Computed values

Q: What does GGA-PBE give for LiBS₂ [I4̄2d, no. 122]?
A: The incompressibility is 70 GPa.

Task: estimate the G0W0@r2SCAN result for SiO2 [I41/amd] (start: r²SCAN).
Answer: minimum direct G0W0 band gap (r2SCAN starting point) 9.94 eV and Eg,dir − Eg (G0W0 on r2SCAN) 0.00 eV
In the lab, SiO2 (P42/mnm) shows an optical gap of 8.75 eV (single crystal, 290 K, optical absorption threshold).

Q: What does the learned potential PET-MAD, at its own relaxed structure and not DFT's give for NaAlTi₂O₆ [Pm, no. 6]?
A: The mean atomic volume of the MLFF-optimized structure is 10.32 Å3/atom, the formation energy from a machine learning potential at its own optimized geometries is -3.089 eV atom⁻¹ and the ΔE_MLIP vs. competing phases (all phases MLIP-relaxed) is 67 meV per atom.

Task: estimate the r2SCAN+rVV10 result for cubic Cs₃Sb.
Answer: volumetric mass density 4.61 g/cm^3, energy relative to competing phases -56 meV per atom and E_coh per atom 1.86 eV atom⁻¹
As measured, it has a density of 4.4 g/cm³ (cubic).